DFT results

## zinc-blende InSb (F-43m), (110) surface, 11.5 Å film
DFT (PBEsol) results
surface energy γ: 0.45 J/m^2

## WCu (Cmme), (110) surface, 10.2 Å film
EAM (force field) results
surface energy γ: 2.24 J/m^2

## ferroelectric LiTaO₃ (R3c), (112̄0)-oriented surface, 5.2 Å film
DFT (PBE) results
average nearest-neighbor distance: 1.870 Å
slab thickness between the outermost nuclei: 4.872 Å
closest atom–atom distance: 1.811 Å

## In3P2As (I-4m2), neutral As vacancy, 30-atom cell, from the pure elements
SevenNet-0 (machine-learned potential) results
formation energy: 1.64 eV

## BiSbSeTe₂ (C2/m), nanosheet, 3 layers
PBE+D3(BJ) results
conduction band minimum below the vacuum level: 4.51 eV

## L12 Pt₃Al, (111)-oriented surface, 8.9 Å film
DFT (PBE) results
work function: 5.11 eV

## CrSiTe₃ (R3̄), nanosheet, 3 layers
hybrid DFT (HSE06) results
remark: doubtful: the step to a band edge, which was taken from another method's bands, may not hold here
calculated E_gap: 0.94 eV
lab value: bulk CrSiTe3 (layered rhombohedral R-3): band gap = 0.4 eV (single crystal, 300 K, UV-visible absorption)

## WReSe₄ (P1̄), nanosheet, 2 layers
DFT (PBE) results
remark: doubtful: the cells may differ in a second way, such as a distortion that only some of them made, so their differences needn't come from the stated change
N(E) within ~0.2 eV of E_F: 0.200 states/eV per atom

## WAl₄ (P1), neutral V(Al) center (site 1 of 7), 30-atom cell, W-rich
MACE-MPA-0 (machine-learned potential) results
formation energy: 2.11 eV

## 2H-LaBr₂, nanosheet, 3 layers
DFT (LDA) results
cleavage energy: 0.15 J/m^2

## Fe2PtNi (Pmmm), (110) surface, 4.2 Å film
DFT (PBEsol) results
calculated E_gap: 0.00 eV

## Al₂PAs (P3m1)
DFT (PBE) results
unit-cell edge length a: 3.967 Å
length of lattice vector c: 6.519 Å
density: 2.988 g cm⁻³
average nearest-neighbor distance: 2.414 Å
closest atom–atom distance: 2.396 Å

## HfNbS₄ (P3̄m1), Bi(S) center (next to 3 Nb), 6.25% Bi
r2SCAN+D3(BJ) results
unit-cell edge length a: 3.505 Å
length of lattice vector c: 12.06 Å
average of the 3 shortest interatomic distances from the doping site: 2.960 Å
lattice volume change on a per-atom basis: 3.203 %

## LaScTe₃ (P3m1), nanosheet, 1 layer
DFT (LDA) results
remark: doubtful
conduction band minimum below the vacuum level: 4.50 eV

## GaAs, (110)-oriented surface, 6.1 Å film
SCAN results
remark: doubtful: it includes the strain energy of another functional's geometry
surface energy γ: 0.76 J/m^2
lab value: surface energy = 0.87 J/m² ((110) face, fracture energy, fracture experiments)

## ScIn₂GaN₄ (P3m1), neutral V(Sc) center, 32-atom cell, from the pure elements
DFT (PBEsol) results
formation energy: 9.93 eV

## AuAg₃ (R3̄m), (112̄0)-oriented surface, 5.8 Å film
DFT (PBEsol) results
remark: doubtful
N(E) within ~0.2 eV of E_F: 0.408 states/eV per atom

## L12 Pd3Fe (Pm-3m), (111) surface, 6.6 Å film
DFT (PBE) results
largest local magnetic moment (spin contribution): 3.403 μ_B

## Hg₂SSe (P3m1), (112̄0)-oriented surface, 6.5 Å film
DFT (PBE) results
surface energy γ: 0.14 J/m^2

## Sn4C3Ge (R3m)
PBE+D3(BJ) results
remark: doubtful: it includes the strain energy of another functional's geometry
E_form: 0.83 eV atom⁻¹

## WMoSe4 (Pmma), sheet, 2 layers
PBE+D3(BJ) results
calculated E_gap: 1.13 eV
lab value: Mo0.5W0.5Se2 (monolayer, P63/mmc): optical gap = 1.65 eV (monolayer, 12 K, photoluminescence)

## HfMoWTiO₈ (Pm)
DFT (PBE) results
net spin moment: 0.15 μB/atom

## defect stannite ZnIn₂Se₄
DFT (r2SCAN) results
volume per atom: 27.6 Å³/atom
lab value: ZnIn2Se4 (I-4): volume = 26.60 Å³/atom (diffraction)

## L10-ordered MnGa, (110)-oriented surface, 9.4 Å film
DFT (PBE) results
net spin moment: 1.33 μB/atom

## Ga3Al2Sb5 (Imm2)
DFT (PBEsol) results
volume per atom: 28.9 Å³/atom

## hexagonal close-packed Ni, (112̄0)-oriented surface, 3.7 Å film
PET-OMat-S (machine-learned potential) results
surface energy γ: 2.36 J/m^2
lab value: Ni (Fm-3m): mean surface energy = 1.94 J/m² (at melting point, in vacuum, zero creep)

## Pt₂CdZn (P4/mmm), (110)-oriented surface, 4.1 Å film
DFT (PBEsol) results
N(E) within ~0.2 eV of E_F: 0.371 states/eV per atom

## TiCo₂Al (P4/mmm), (110)-oriented surface, 4.1 Å film
DFT (PBEsol) results
work function: 4.58 eV

## LaSO (Cmce), (110)-oriented surface, 8.0 Å film
DFT (r2SCAN) results
surface energy γ: 0.97 J/m^2

## K6Au2Si5Ge3 (Pm)
DFT (PBEsol) results
hole conductivity effective mass (directional harmonic mean): 0.659 m0
energy of mixing ΔE_mix (reference states: K₃AuGe₄ and K₃AuSi₄, both in space group Pmmn): 4.512 meV/atom

## MgGa₂O₄ (I4₁/amd), Li(Mg) center, 1 in 4
DFT (PBE) results
substitution energy E_sub: 3.56 eV

## CsLiMoO4 (F-43m), Mg substituting for Li, 1 in 4
DFT (PBEsol) results
unit-cell edge length a: 8.476 Å
average of the 4 shortest interatomic distances from the doping site: 1.917 Å
lattice volume change on a per-atom basis: 2.502 %